LAK gives In2Ga2PSb3 [Cm] (remark: doubtful: it includes the strain energy of another functional's geometry) an energy of mixing from In4PSb3 and Ga4PSb3 in the Cm structure of 28.44 meV/atom.
PBEsol gives the (110) surface plane of WMoGe2Si2 [C2/m] (12.0 Å film) a density of states within about 0.2 eV of the Fermi level of 0.460 states/eV per atom.
r2SCAN predicts that the point defect O_i[0] in molybdenum mononitride [P3m1] (36-atom cell) has a density of states within about 0.4 eV of the Fermi level of 0.503 states/eV per atom.
PBEsol0 predicts that the (11-20) surface plane of InAlSbAs [P3m1] (19.7 Å film) has a computed smallest direct gap of 1.532 eV.
r2SCAN gives Na3SbSe3S [R3m] a highest zone-centre vibration of the computed cell of 375.4 cm⁻¹ and an energy of mixing from Na3SbS4 and Na3SbSe4 in the I-43m structure of -2.621 meV/atom.
MACE-MPA-0 (machine-learned potential) gives the (110) surface plane of LiRuGa2 [Fm-3m] (4.3 Å film) a surface energy of 0.92 J/m2.
PBEsol gives LaFeGe3 [I4mm] a volume of 18.3 Å³/atom. In experiments on it, the volume is 19.01 Å³/atom (295 K, diffraction).
PBE gives the (110) surface plane of chalcopyrite In0.5Ga0.5P (4.0 Å film) a computed band gap of 1.80 eV. In the lab, bulk In0.5Ga0.5P (phase not stated) shows a band gap of 1.8 eV.
LDA predicts that a free-standing 2D crystal of gallium monosulfide [R-3m] (3 layers) has an ionization energy of 5.94 eV. Experimentally, GaS (P63/mmc) has an ionisation energy of 6.5 eV (ultraviolet photoemission in ultrahigh vacuum).
PBE+D4 predicts that BaCuInH6 [F-43m] has a density of states within about 0.2 eV of the Fermi level of 0.125 states/eV per atom.
r2SCAN gives MgCdHgTe3 [C222] a mean distance from Cd to its 4 nearest neighbours of 2.839 Å.
PBE+D3(BJ) predicts that the (11-20) surface plane of In2GaSbAs2 [P3m1] (6.6 Å film) has an ionization energy of 4.79 eV.
r2SCAN predicts that Te3Se5 [Pm-3m] has a volume of 26.0 Å³/atom.
PBEsol predicts that a (110)-oriented slab of Ni2AuSn (about 9 Å thick, with Si for the outermost Sn) has a mean distance to the nearest neighbour of 2.457 Å, a height between the outermost atoms of 6.490 Å and a distance from a replaced site to the nearest atom of the rest of the film of 2.295 Å.
vdW-DF-cx gives the point defect Li_i[0] in double perovskite strontium aluminum tantalate (40-atom cell, from the pure elements) (remark: doubtful: it includes the strain energy of another functional's geometry) a formation energy of 2.97 eV.
SevenNet-l3i5 (machine-learned potential) predicts that Ta2W3Ge2Si8 [Fmm2] has a bulk modulus of 207 GPa.
LDA gives the point defect Ca_i[0] in CaMg14Nb [P-6m2] (48-atom cell, from the pure elements) (remark: doubtful: it includes the strain energy of another functional's geometry) a formation energy of 0.78 eV.
LDA gives TaSi3Ge4 [P-43m] (remark: doubtful) a density of states within about 0.4 eV of the Fermi level of 0.374 states/eV per atom.
HSE06@PBE predicts that the (10-10) surface of wurtzite CdTe [P63mc] (7.9 Å film) has a computed band gap of 2.10 eV. When CdTe (P63mc) is measured, the band gap is 1.47 eV (film, UV-Vis absorption).
PET-OMAD-S (machine-learned potential) predicts that the (100) surface plane of Pb4SnSe5 [I4/mmm] (6.4 Å film) has a surface energy of 0.58 J/m2.
AM05 predicts that the point defect V_Si[0] (site 1 of 2) in silicon(IV) oxide [P2_1] (36-atom cell, O-rich) (remark: doubtful: it includes the strain energy of another functional's geometry) has a formation energy of 7.41 eV.
CHGNet 0.3.0 (machine-learned potential) predicts that TaPt3 [Pmmn] has a volume of 16.0 Å³/atom. In experiments on it, the volume is 15.39 Å³/atom (diffraction).
r2SCAN predicts that the point defect H_i[0] in Y3Au2 [P4/mbm] (30-atom cell) has a density of states within about 0.4 eV of the Fermi level of 0.971 states/eV per atom.
vdW-DF predicts that a sheet of alpha-SnO [P4/nmm] (2 layers) has an electron affinity of 2.65 eV. In the lab, SnO (P4/nmm) shows an electron affinity of 3.8 eV (printed film about 4 nm thick, UPS).